Simulation summary

[EAM (force field)] Fe2Co3Ni3 (R-3m): shear modulus (Hill average) = 36.93 GPa, Young's modulus (Hill average) = 102.5 GPa, elastic constant C11 = 267.7 GPa, elastic constant C12 = 112.9 GPa, elastic constant C13 = 75.40 GPa, elastic constant C33 = 308.1 GPa
[PET-OMAD-S (machine-learned potential)] InBSb₂ (No. 160): shear modulus (Hill average) = 22.60 GPa, Young's modulus (Hill average) = 59.75 GPa, elastic constant C11 = 71.88 GPa, elastic constant C12 = 33.01 GPa, elastic constant C13 = 48.39 GPa, elastic constant C33 = 131.4 GPa
[GFN1-xTB (tight binding)] CoIrNi₂Si₄ (No. 6): shear modulus (Hill average) = 51.85 GPa, Young's modulus (Hill average) = 137.0 GPa
[MACE-MPA-0 (machine-learned potential)] Pb₃Ge₂Sn (No. 156) (remark: doubtful: it relaxed to a cell whose proportions differ from the given one's by over 8%): shear modulus (Hill average) = 2.07 GPa, Young's modulus (Hill average) = 6.07 GPa, elastic constant C11 = 35.21 GPa, elastic constant C12 = 24.63 GPa, elastic constant C13 = 28.63 GPa, elastic constant C33 = 30.82 GPa
[PET-OMat-S+D3(BJ) (machine-learned potential)] Hf₃ZrS₅Se₃ (No. 8): shear modulus (Hill average) = 27.08 GPa, Young's modulus (Hill average) = 66.02 GPa, Poisson's ratio (Hill average) = 0.219
[PET-OMAD-S (machine-learned potential)] rock-salt LaP (No. 225): shear modulus (Hill average) = 20.44 GPa, Young's modulus (Hill average) = 55.73 GPa, elastic constant C11 = 152.5 GPa, elastic constant C12 = 25.52 GPa, elastic constant C44 = 7.21 GPa
[PET-OMat-S+D3(BJ) (machine-learned potential)] Hf3Si3N8 (R-3m): shear modulus (Hill average) = 78.83 GPa, Young's modulus (Hill average) = 212.4 GPa, elastic constant C11 = 342.2 GPa, elastic constant C12 = 175.7 GPa, elastic constant C13 = 151.2 GPa, elastic constant C33 = 457.5 GPa
[SevenNet-l3i5 (machine-learned potential)] CdAlTlTe₄ (No. 82): shear modulus (Hill average) = 11.38 GPa, Young's modulus (Hill average) = 29.26 GPa, elastic constant C11 = 31.69 GPa, elastic constant C12 = 19.38 GPa, elastic constant C13 = 17.45 GPa, elastic constant C33 = 32.91 GPa
[PET-OMat-S (machine-learned potential)] Mn₆PtNiN₂ (No. 123): shear modulus (Hill average) = 55.76 GPa, Young's modulus (Hill average) = 135.9 GPa, elastic constant C11 = 169.3 GPa, elastic constant C12 = 71.73 GPa, elastic constant C13 = 29.64 GPa, elastic constant C33 = 136.7 GPa
[MACE-MPA-0 (machine-learned potential)] In3Ga3Sb2As4 (Pm): shear modulus (Hill average) = 21.79 GPa, Young's modulus (Hill average) = 56.75 GPa
[MACE-MPA-0 (machine-learned potential)] Mn₂CoNi (No. 123): shear modulus (Hill average) = 82.81 GPa, Young's modulus (Hill average) = 212.1 GPa, elastic constant C11 = 215.6 GPa, elastic constant C12 = 142.9 GPa, elastic constant C13 = 125.9 GPa, elastic constant C33 = 231.2 GPa
[Stillinger-Weber (force field)] CdHgZnS₃ (No. 44): shear modulus (Hill average) = 28.12 GPa, Young's modulus (Hill average) = 74.62 GPa, Poisson's ratio (Hill average) = 0.327, longitudinal speed of sound in a polycrystal = 4.384 km/s, transverse speed of sound in a polycrystal = 2.224 km/s, elastic Debye temperature = 260.6 K
[PET-OMat-S (machine-learned potential)] In3Ga2P5 (R3m): shear modulus (Hill average) = 35.73 GPa, Young's modulus (Hill average) = 90.28 GPa, elastic constant C11 = 115.1 GPa, elastic constant C12 = 39.14 GPa, elastic constant C13 = 32.74 GPa, elastic constant C33 = 133.3 GPa
[MACE-MPA-0 (machine-learned potential)] CuZn₂O₃ (No. 156): shear modulus (Hill average) = 28.64 GPa, Young's modulus (Hill average) = 79.74 GPa, elastic constant C11 = 182.1 GPa, elastic constant C12 = 106.6 GPa, elastic constant C13 = 85.63 GPa, elastic constant C33 = 188.7 GPa
[PET-OMAD-S+D3(BJ) (machine-learned potential)] ScNbP₂I₂ (No. 6): shear modulus (Hill average) = 18.77 GPa, Young's modulus (Hill average) = 46.88 GPa, Poisson's ratio (Hill average) = 0.249
[MACE-MPA-0 (machine-learned potential)] Fe₃Co₆InAl₂ (No. 71): shear modulus (Hill average) = 88.63 GPa, Young's modulus (Hill average) = 232.0 GPa
[PET-OMAD-S (machine-learned potential)] PtZnAl₄ (No. 97): shear modulus (Hill average) = 31.93 GPa, Young's modulus (Hill average) = 87.35 GPa, elastic constant C11 = 156.9 GPa, elastic constant C12 = 82.96 GPa, elastic constant C13 = 81.94 GPa, elastic constant C33 = 185.4 GPa
[SevenNet-l3i5 (machine-learned potential)] Zr₂N₂O (No. 139): shear modulus (Hill average) = 31.87 GPa, Young's modulus (Hill average) = 88.97 GPa, Poisson's ratio (Hill average) = 0.396, longitudinal speed of sound in a polycrystal = 6.704 km/s, transverse speed of sound in a polycrystal = 2.786 km/s, elastic Debye temperature = 356.0 K
[PBEsol] CuInSSe (No. 25): shear modulus (Hill average) = 23.92 GPa, Young's modulus (Hill average) = 64.42 GPa, Poisson's ratio (Hill average) = 0.347, longitudinal speed of sound in a polycrystal = 4.360 km/s, transverse speed of sound in a polycrystal = 2.112 km/s, elastic Debye temperature = 250.7 K
[optB88-vdW] trigonal Se (No. 152) (remark: doubtful: it relaxed to a cell whose proportions differ from the given one's by over 8%): shear modulus (Hill average) = 13.77 GPa, Young's modulus (Hill average) = 34.36 GPa, elastic constant C11 = 27.73 GPa, elastic constant C12 = 9.36 GPa, elastic constant C13 = 21.67 GPa [expt.: shear modulus = 6.46 GPa (gray), Young's modulus = 23.4 GPa (trigonal, isotropic value calculated from elastic data), C11 = 18.6 GPa (trigonal, single crystal, 298 K), C12 = 7.1 GPa (hexagonal, single crystal, 300 K), C13 = 26.2 GPa (hexagonal, single crystal, 300 K)]
[PET-MAD-S 1.6+D3(BJ) (machine-learned potential)] Al3PAs2 (Cm): shear modulus (Hill average) = 42.71 GPa, Young's modulus (Hill average) = 107.3 GPa, highest zone-centre vibration of the computed cell = 416.0 cm⁻¹, energy relative to the Imm2 order = 2.137 meV/atom
[PET-OMat-S (machine-learned potential)] Y₂GaAlP₄ (No. 8): shear modulus (Hill average) = 11.40 GPa, Young's modulus (Hill average) = 31.44 GPa, Poisson's ratio (Hill average) = 0.379, longitudinal speed of sound in a polycrystal = 4.268 km/s, transverse speed of sound in a polycrystal = 1.887 km/s, elastic Debye temperature = 214.5 K
[MACE-MPA-0 (machine-learned potential)] Ba₂TiRuO₆ (No. 225): shear modulus (Hill average) = 85.24 GPa, Young's modulus (Hill average) = 218.7 GPa, Poisson's ratio (Hill average) = 0.283, longitudinal speed of sound in a polycrystal = 6.574 km/s, transverse speed of sound in a polycrystal = 3.617 km/s, elastic Debye temperature = 507.3 K
[rev-vdW-DF2] sudovikovite (PtSe₂): shear modulus (Hill average) = 37.16 GPa, Young's modulus (Hill average) = 92.36 GPa, elastic constant C11 = 177.0 GPa, elastic constant C12 = 58.72 GPa, elastic constant C13 = 36.98 GPa, elastic constant C33 = 46.71 GPa [expt.: PtSe2 (layered, P-3m1): C33 = 31.8 GPa (film, low-frequency Raman and coherent phonon spectroscopy)]